Simulation summary

palladium thiophosphate [#164]
functional: revTPSS
computed band gap: 1.61 eV
expt.: optical gap 2.2 eV (trigonal, approximate)

Mg3(BO3)2 [Pnnm]
functional: PBE0
computed band gap: 8.01 eV

Ag3VO4 [C2/c]
functional: r2SCAN+D4
computed band gap: 1.14 eV

inverse spinel nickel ferrite [#74]
functional: r2SCANh
computed band gap: 2.01 eV

cubic zirconium tungstate [#198]
functional: HSE06, corrected for spin-orbit coupling
computed band gap: 5.23 eV
expt.: band gap 4.0 eV

γ-tin nitride, on the r2SCAN structure
functional: G₀W₀@r2SCAN
computed band gap: 1.63 eV
expt.: band gap 1.55 eV (γ, spinel)

manganese aluminate spinel
functional: HSEsol
computed band gap: 4.60 eV

YAG (YAG) [#230], on the r2SCAN structure
functional: HISS
computed band gap: 7.13 eV
expt.: optical gap 6.2 eV (garnet, approximate, ultraviolet absorption)

B12H10O24Zn [#14], on the r2SCAN+rVV10 structure
functional: B3LYP
computed band gap: 8.18 eV

cesium cerium cadmium selenide CsCeCdSe3 [#63], on the r2SCAN+rVV10 structure
functional: r2SCANh
computed band gap: 2.70 eV
expt.: band gap 2.4 eV (orthorhombic)

Hg3AsS4Br [P63mc], on the r2SCAN structure
functional: HSE06 with spin-orbit coupling
computed band gap: 2.36 eV
expt.: band gap 2.43 eV (optical absorption)

antifluorite potassium telluride
functional: r2SCAN+rVV10, corrected for spin-orbit coupling
computed band gap: 2.33 eV

zincblende cadmium selenide [#216]
functional: B3LYP
computed band gap: 1.54 eV
expt.: band gap 1.7 eV (zincblende, 300 K)

double perovskite AgBr6Cs2Tl
functional: r2SCAN, corrected for spin-orbit coupling
computed band gap: 0.00 eV
expt.: band gap 0.95 eV (double perovskite, direct, parity-forbidden transition)

CuSO4·5H2O [#2], on the r2SCAN+rVV10 structure
functional: hybrid DFT (HSE06)
computed band gap: 4.64 eV

potassium red bronze (KMo3O9), on the r2SCAN structure
functional: G₀W₀@r2SCAN
computed band gap: 1.39 eV

NaSc(SeO3)2 [Pnma]
functional: r2SCAN0
computed band gap: 6.48 eV
expt.: optical gap 5.5 eV (298 K, UV-vis diffuse reflectance)

manganese bismuth telluride [#166]
functional: hybrid DFT (HSE06)
computed band gap: 1.37 eV
expt.: band gap 0.17 eV (single crystal, 30 K, infrared interband onset)

1T-ZrS2 [P-3m1]
functional: BLYP
remark: it relaxed far from the starting structure
computed band gap: 1.36 eV
expt.: band gap 1.7 eV (1T)

rocksalt rubidium fluoride, on the r2SCAN structure
functional: hybrid DFT (HSE06)
computed band gap: 7.63 eV
expt.: band gap 10.3 eV (rock salt, mostly low-temperature values)

Zn2PN3 [Cmc21], on the r2SCAN structure
functional: DD-r2SCANH with spin-orbit coupling
computed band gap: 4.76 eV
expt.: band gap 4.2 eV (powder, N K-edge X-ray emission and absorption spectroscopy)

schafarzikite (FeO4Sb2)
functional: BEEF-vdW
computed band gap: 0.37 eV

KBiSe2 [R-3m], on the r2SCAN+rVV10 structure
functional: LC-ωPBE
computed band gap: 5.81 eV
expt.: band gap 1.09 eV (powder, diffuse reflectance)

lanthanum lutetium selenide La3LuSe6 [#58], on the r2SCAN+rVV10 structure
functional: G₀W₀@r2SCAN
computed band gap: 1.39 eV
expt.: band gap 1.26 eV (powder, diffuse reflectance)

Li2Mo2O5(SeO3)2 [Pmn21], on the r2SCAN structure
functional: HSE06 with spin-orbit coupling
computed band gap: 3.69 eV

chromium(III) oxychloride [#59]
functional: r2SCAN+U+rVV10
computed band gap: 1.87 eV
expt.: band gap 2.8 eV

kyawthuite (BiSbO4) [C2/c]
functional: HSE06, corrected for spin-orbit coupling
computed band gap: 4.06 eV

α-ThSi2-type lanthanum disilicide
functional: hybrid DFT (HSE06)
computed band gap: 0.00 eV
expt.: band gap 0 eV (tetragonal, a metal, no gap)

mercury chromium sulfide [#227], on the r2SCAN structure
functional: B3LYP
computed band gap: 1.32 eV
expt.: optical gap 1.4 eV (spinel, 298 K)

copper iron selenide [#111]
functional: DFT (r2SCAN)
computed band gap: 0.58 eV

zinc indium sulfide Zn3In2S6 [#156], on the r2SCAN+rVV10 structure
functional: HSE06 with spin-orbit coupling
computed band gap: 0.75 eV
expt.: band gap 2.8 eV (optical absorption)

cadmium antimonide [#61], on the r2SCAN+rVV10 structure
functional: HLE17
computed band gap: 0.37 eV
expt.: band gap 0.48 eV (orthorhombic)